LuGa3 (Pm-3m) was studied in MACE-MPA-0 (machine-learned potential), where its formation enthalpy equals -0.51 eV atom⁻¹. When it is measured, the formation enthalpy is -209 kJ/mol (high-temperature direct synthesis calorimetry).

trigonal ZnCdPb₂O₂S₂ (P3m1) was studied in r2SCAN+rVV10, where its formation enthalpy equals -1.05 eV atom⁻¹.

Within PBEsol, orthorhombic AlAgRu₃W₃ (Pmm2) is found to have a formation enthalpy of 0.26 eV atom⁻¹.

Within r2SCAN+rVV10, trigonal CrNa₃I₆ (P3̄1c) (remark: doubtful: it includes the strain energy of another functional's geometry) is found to have a formation enthalpy of -1.33 eV atom⁻¹.

Within TM, rhombohedral VTi₄C₂N₃ (R3m) (remark: doubtful: it includes the strain energy of another functional's geometry) is found to have a formation enthalpy of -1.35 eV atom⁻¹.

Within PBEsol, orthorhombic Zn₅Au₂Y (Immm) is found to have a formation enthalpy of -0.36 eV atom⁻¹.

tetragonal Ru₂LaAsP (I4mm) was studied in HSE06 (remark: doubtful: it includes the strain energy of another functional's geometry), where its formation enthalpy equals -1.12 eV atom⁻¹.

Within PBEsol, trigonal TaSn₂Sc₃Ca₃O₁₄ (P321) is found to have a formation enthalpy of -2.83 eV atom⁻¹.

Within MACE-MPA-0 (machine-learned potential), monoclinic YO₂ (C2/m) is found to have a formation enthalpy of -3.12 eV atom⁻¹.

monoclinic Mg₄Te₂I₃Br (Cm) was studied in rVV10, where its formation enthalpy equals -1.20 eV atom⁻¹.

Within vdW-DF-cx, tetragonal Cu₂LuO₄ (I4₁/a) (remark: doubtful: it includes the strain energy of another functional's geometry) is found to have a formation enthalpy of -1.82 eV atom⁻¹.

orthorhombic Ni₂PtCo₃W₂ (Pmm2) was studied in r²SCAN, where its formation enthalpy equals 0.10 eV atom⁻¹.